According to HSE, SrBi3Fe3TiO12 (space group R3) has a calculated band-gap energy of 3.0 eV.

At the rVV10 level, C28H16S2 (space group P21/c) (at 1.5 GPa) shows a calculated minimum direct energy gap of 1.941 eV.

According to r²SCAN, Cd3HfRh8 (space group P3m1) has an average volume per atom of 16 A^3/atom.

According to GGA-PBEsol, CaSeO3 (space group P21/c) has a ΔHf of -2.0 eV/atom.

At the r²SCAN level, L12 TiCo3 (remark: doubtful) shows an average volume per atom of 12 A^3/atom. As measured, TiCo3 (Pm-3m) has a volume of 11.80 Å³/atom (diffraction).

At the MACE-MPA-0 (machine-learned potential) level, Sn4HgS5 (space group R-3m) shows a single-crystal elastic constant C11 of 44.39 GPa, a single-crystal elastic constant C12 of 84.67 GPa, a single-crystal elastic constant C13 of 51.81 GPa, a single-crystal elastic constant C33 of 74.49 GPa and a single-crystal elastic constant C44 of -65.91 GPa.

According to MVS, Hf6PtAl2 (space group P-62m) (-0.8% uniaxial strain along [1-100]) has a reflectance at 589 nm of 47.81 %, a refractive index at 589 nm of 3.575, a k at 589 nm of 2.544, a refractive index at 193 nm of 1.658 and a k at 193 nm of 1.956.

At the evGW@r2SCAN level, chalcostibite CuSbS2 (space group Pnma) shows a calculated band-gap energy of 1.4 eV. As measured, it has a band gap of 1.5 eV.